{"formula": "monoclinic NaAgV2O4F4", "sg": "P2/c, monoclinic", "xc": "PBE0", "calculated largest energy gap near the Fermi level [eV]": 4.381, "calculated HOMO-LUMO energy gap ΔE_HL [eV]": 4.381}
{"formula": "trigonal W2MoS5Te", "sg": "P3m1, trigonal", "case": "As_S center (site 2 of 5), 1 of 20 replaced", "xc": "rVV10", "calculated largest energy gap near the Fermi level [eV]": 0.259, "calculated HOMO-LUMO energy gap ΔE_HL [eV]": 0.000}
{"formula": "tetragonal ordered Cd0.625Hg0.375Te", "sg": "P-4, tetragonal", "xc": "HSE06 hybrid DFT", "calculated largest energy gap near the Fermi level [eV]": 0.881, "calculated HOMO-LUMO energy gap ΔE_HL [eV]": 0.881}
{"formula": "α-CdP2", "xc": "r2SCAN meta-GGA", "calculated largest energy gap near the Fermi level [eV]": 1.624, "calculated HOMO-LUMO energy gap ΔE_HL [eV]": 1.624, "observed": "CdP2 (P43212): band gap 2.02 eV (single crystal, 293 K)"}
{"formula": "fergusonite LuNbO4", "xc": "HSE12s", "calculated largest energy gap near the Fermi level [eV]": 5.559, "calculated HOMO-LUMO energy gap ΔE_HL [eV]": 5.559}
{"formula": "trigonal LaH6P3O12", "sg": "P3, trigonal", "case": "As_P center, 1 of 9 replaced", "xc": "HSE06 hybrid DFT", "calculated largest energy gap near the Fermi level [eV]": 6.574, "calculated HOMO-LUMO energy gap ΔE_HL [eV]": 6.574}
{"formula": "hexagonal LaF3", "sg": "P6_3/m, hexagonal", "xc": "CAM-B3LYP", "calculated largest energy gap near the Fermi level [eV]": 13.03, "calculated HOMO-LUMO energy gap ΔE_HL [eV]": 13.03, "observed": "LaF3 (P-3c1): band gap 9.7 eV"}
{"formula": "orthorhombic AlNbO4", "sg": "P2_12_12, orthorhombic", "xc": "DD-RSH-CAM", "calculated largest energy gap near the Fermi level [eV]": 4.760, "calculated HOMO-LUMO energy gap ΔE_HL [eV]": 4.760}
{"formula": "monoclinic MgZn2SSe2", "sg": "Cm, monoclinic", "xc": "r²SCAN50", "calculated largest energy gap near the Fermi level [eV]": 5.514, "calculated HOMO-LUMO energy gap ΔE_HL [eV]": 5.514}
{"formula": "zinc-blende InN", "case": "Cr_In center, 1 of 16 replaced", "xc": "LAK", "remark": "doubtful: the moment doesn't fit the electron count, so bands are partly filled on this k-mesh", "calculated largest energy gap near the Fermi level [eV]": 0.322, "calculated HOMO-LUMO energy gap ΔE_HL [eV]": 0.000, "observed": "undoped InN (zincblende, F-43m): band gap 0.61 eV (direct)"}
{"formula": "monoclinic GaAlBAs3", "sg": "Cm, monoclinic", "case": "Sn_As center (site 1 of 3), 1 of 18 replaced", "xc": "HSE06 hybrid DFT", "calculated largest energy gap near the Fermi level [eV]": 0.661, "calculated HOMO-LUMO energy gap ΔE_HL [eV]": 0.000}
{"formula": "AgAlS2", "sg": "P3m1", "case": "Bi substituting for S (4-fold site), 5.56% Bi", "xc": "r2SCAN meta-GGA", "remark": "doubtful: the moment doesn't fit the electron count, so bands are partly filled on this k-mesh", "calculated largest energy gap near the Fermi level [eV]": 0.594, "calculated HOMO-LUMO energy gap ΔE_HL [eV]": 0.000, "observed": "undoped AgAlS2 (I-42d): band gap 3.13 eV (single crystal, room-temperature gap)"}
{"formula": "cubic SrTiO3", "sg": "Pm-3m", "xc": "M06-SX", "calculated largest energy gap near the Fermi level [eV]": 3.871, "calculated HOMO-LUMO energy gap ΔE_HL [eV]": 3.871, "observed": "band gap 3.3 eV (perovskite)"}
{"formula": "monoclinic SnPt3Se8", "sg": "C2/m, monoclinic", "case": "Pt_i[0] center, supercell size: 24 atoms", "xc": "r²SCANh", "calculated largest energy gap near the Fermi level [eV]": 0.592, "calculated HOMO-LUMO energy gap ΔE_HL [eV]": 0.592}
{"formula": "rhombohedral TaS2H", "sg": "R3m, rhombohedral", "xc": "HSE06+D3(BJ)", "calculated largest energy gap near the Fermi level [eV]": 2.727, "calculated HOMO-LUMO energy gap ΔE_HL [eV]": 2.727}
{"formula": "rhombohedral FrIBrCl", "sg": "R3m, rhombohedral", "case": "Cl_i[0] center, supercell size: 32 atoms", "xc": "r²SCAN+D4", "calculated largest energy gap near the Fermi level [eV]": 0.814, "calculated HOMO-LUMO energy gap ΔE_HL [eV]": 0.814}
{"formula": "rhombohedral BaB2GeO6", "sg": "R-3, rhombohedral", "case": "Al_B center, 7.14% Al-doped", "xc": "HSE06 hybrid DFT", "calculated largest energy gap near the Fermi level [eV]": 5.995, "calculated HOMO-LUMO energy gap ΔE_HL [eV]": 5.995}
{"formula": "3C-SiC", "sg": "F-43m, cubic", "case": "Cl_C center, 1 of 27 replaced", "xc": "r2SCAN meta-GGA", "calculated largest energy gap near the Fermi level [eV]": 1.382, "calculated HOMO-LUMO energy gap ΔE_HL [eV]": 0.000, "observed": "undoped SiC (β (cubic, diamond-type), F-43m): band gap 2.2 eV"}
{"formula": "Sc7InN8", "sg": "Pmmm", "case": "neutral In-on-Sc antisite (site 1 of 4), 32-atom cell", "xc": "r²SCAN+D3(BJ)-ATM", "calculated largest energy gap near the Fermi level [eV]": 0.875, "calculated HOMO-LUMO energy gap ΔE_HL [eV]": 0.875}
{"formula": "hexagonal MgLa3AlS7", "sg": "P6_3, hexagonal", "xc": "PBEsol+D3(BJ)", "calculated largest energy gap near the Fermi level [eV]": 2.312, "calculated HOMO-LUMO energy gap ΔE_HL [eV]": 2.312}
{"formula": "orthorhombic K2VCl3F", "sg": "Immm, orthorhombic", "case": "Br_Cl center (next to 1 V), 1 of 15 replaced", "xc": "HSE12", "remark": "not the ground state", "calculated largest energy gap near the Fermi level [eV]": 4.034, "calculated HOMO-LUMO energy gap ΔE_HL [eV]": 4.034, "total spin moment per cell [μB]": 15, "largest on-site spin moment [μB]": 2.413}
{"formula": "cubic TiMnCoSn", "sg": "F-43m, cubic", "xc": "LC-ωPBE", "calculated largest energy gap near the Fermi level [eV]": 5.346, "calculated HOMO-LUMO energy gap ΔE_HL [eV]": 5.346}
{"formula": "orthorhombic In4GaAl2P7", "sg": "Imm2, orthorhombic", "xc": "r2SCAN meta-GGA", "calculated largest energy gap near the Fermi level [eV]": 1.587, "calculated HOMO-LUMO energy gap ΔE_HL [eV]": 1.587}
{"formula": "orthorhombic LiAlSe2", "sg": "Pna2_1, orthorhombic", "xc": "mBJ", "calculated largest energy gap near the Fermi level [eV]": 4.277, "calculated HOMO-LUMO energy gap ΔE_HL [eV]": 4.277, "observed": "band gap 3.6 eV (powder, optical band gap)"}
{"formula": "beta-GaS", "case": "Ru_S center, 1 of 16 replaced", "xc": "PBE0", "remark": "doubtful: the run may have ended in a false, metastable or unconverged electronic or spin state", "calculated largest energy gap near the Fermi level [eV]": 0.312, "calculated HOMO-LUMO energy gap ΔE_HL [eV]": 0.000, "observed": "undoped GaS (P63/mmc): band gap 2.5 eV"}
{"formula": "monoclinic HgZn2Te3", "sg": "Pm, monoclinic", "case": "Al_Zn center (site 4 of 4), 1 of 8 replaced", "xc": "r2SCAN meta-GGA", "calculated largest energy gap near the Fermi level [eV]": 0.691, "calculated HOMO-LUMO energy gap ΔE_HL [eV]": 0.000}
{"formula": "monoclinic SnSi2", "sg": "P2/m, monoclinic", "xc": "HISS", "calculated largest energy gap near the Fermi level [eV]": 0.830, "calculated HOMO-LUMO energy gap ΔE_HL [eV]": 0.830}
{"formula": "monoclinic Ga8Te3Se3S2", "sg": "Cm, monoclinic", "xc": "r²SCAN+D3(BJ)", "calculated largest energy gap near the Fermi level [eV]": 1.156, "calculated HOMO-LUMO energy gap ΔE_HL [eV]": 1.156}
{"formula": "triclinic InAl3B2P6", "sg": "P1, triclinic", "case": "V_B[0] center (site 2 of 2), supercell size: 24 atoms", "xc": "AM05", "calculated largest energy gap near the Fermi level [eV]": 0.232, "calculated HOMO-LUMO energy gap ΔE_HL [eV]": 0.000}
{"formula": "CuAu-ordered CuInS2", "sg": "P-4m2", "case": "Sb substituting for In, 6.25% Sb", "xc": "HSE06 hybrid DFT", "remark": "doubtful: the k-points may have missed a band edge, or a crossing of bands", "calculated largest energy gap near the Fermi level [eV]": 1.383, "calculated HOMO-LUMO energy gap ΔE_HL [eV]": 1.383, "observed": "undoped CuInS2 (chalcopyrite): band gap 1.5 eV (direct, rounded value)"}
{"formula": "tetragonal Cs2PdH4", "sg": "P4_2/mnm, tetragonal", "case": "H_i[0] center, supercell size: 28 atoms", "xc": "GGA-PBEsol", "remark": "doubtful", "calculated largest energy gap near the Fermi level [eV]": 1.149}
{"formula": "Al7P2AsSb4", "sg": "R3m", "case": "Ga substituting for Al (site 3 of 7), 1 in 28", "xc": "HSE06 hybrid DFT", "calculated largest energy gap near the Fermi level [eV]": 1.038, "calculated HOMO-LUMO energy gap ΔE_HL [eV]": 1.038}